Experimentally, LiGaS2 (Pna21) has a = 6.516, b = 7.864, c = 6.221 Å (powder X-ray diffraction, on the paper's own axes). Calculations on β-NaFeO2-type LiGaS2 with DFT (PBE) yield an a of 6.598 Å, a lattice parameter b of 7.930 Å and a lattice parameter c of 6.303 Å. Experiment gives Lu (P63/mmc) a = 3.503, c = 5.551 Å (α, hcp). Calculations on Lu in P63/mmc with r2SCAN0 yield an a of 3.515 Å and a lattice parameter c of 5.677 Å. In experiments on CoCO3 (R-3c), a = 4.68 Å (cobaltocalcite). With AM05, we obtain for spherocobaltite (CoCO3) an a of 4.610 Å and a lattice parameter c of 14.708 Å. With r2SCAN+rVV10, we obtain for CsInTe2 in C2/c an a of 12.387 Å, a lattice parameter b of 12.387 Å, a lattice parameter c of 18.161 Å and a crystallographic angle β of 99.83 °. Experimentally, BiSI (Pnma) has a = 8.46, b = 4.14, c = 10.15 Å (diffraction, on the paper's own axes). Calculations on demicheleite-(I) (BiSI) with vdW-DF-cx yield an a of 8.432 Å, a lattice parameter b of 4.145 Å and a lattice parameter c of 10.219 Å. As measured, Rb2S (Fm-3m) has a = 7.65 Å (antifluorite). Calculations on antifluorite Rb2S in Fm-3m with BEEF-vdW yield an a of 7.904 Å. Experiment gives LuNiC2 (Amm2) a = 3.447, b = 4.473, c = 5.979 Å (orthorhombic CeNiC2-type, Amm2 setting, powder XRD, on the paper's own axes). With r2SCAN+rVV10, we obtain for LuNiC2 in Amm2 an a of 3.440 Å, a lattice parameter b of 4.448 Å and a lattice parameter c of 5.910 Å. In the lab, YFe3 (R-3m) shows a = 5.133, c = 24.6 Å (PuNi3 type). With revTPSS, we obtain for YFe3 in R-3m an a of 5.024 Å and a lattice parameter c of 23.950 Å. With HSEsol, we obtain for KInS2 in C2/c an a of 10.965 Å, a lattice parameter b of 10.963 Å, a lattice parameter c of 14.985 Å and a crystallographic angle β of 101.03 °. In the lab, PrNi (Cmcm) shows a = 3.831, b = 10.543, c = 4.369 Å (diffraction, on the paper's own axes). Calculations on PrNi in Cmcm with r2SCAN-L yield an a of 3.904 Å, a lattice parameter b of 10.790 Å and a lattice parameter c of 4.322 Å. In experiments on BiVO4 (I41/amd), a = 7.303 Å (dreyerite, zircon type, single crystal, X-ray diffraction). With optB88-vdW, we obtain for tetragonal zircon BiVO4 in I4_1/amd an a of 7.343 Å and a lattice parameter c of 6.485 Å. Calculations on Na6Si3OS8 in P2_1/c with HSEsol yield an a of 6.766 Å, a lattice parameter b of 14.276 Å, a lattice parameter c of 17.387 Å and a crystallographic angle β of 112.20 °. Measurements on RhPb (P6/mmm) find a = 5.678, c = 4.428 Å (diffraction). With revTPSS, we obtain for CoSn-type RhPb an a of 5.660 Å and a lattice parameter c of 4.460 Å. In the lab, BaPd2As2 (I4/mmm) shows a = 4.486, c = 10.315 Å (high-temperature form, ThCr2Si2 type). Calculations on ThCr2Si2-type BaPd2As2 with rVV10 yield an a of 4.583 Å and a lattice parameter c of 10.620 Å. Measurements on HfPd3 (P63/mmc) find a = 5.595, c = 9.192 Å (DO24). With AM05, we obtain for D024 HfPd3 in P6_3/mmc an a of 5.576 Å and a lattice parameter c of 9.147 Å. As measured, Cu3Au (Pm-3m) has a = 3.75 Å (L1_2). Calculations on L12 Cu3Au in Pm-3m with BEEF-vdW yield an a of 3.823 Å.